Simulation summary

- B1 sodium hydride: WC volume 13.9 Å^3/atom; vs experimental value: volume 14.53 Å³/atom (diffraction)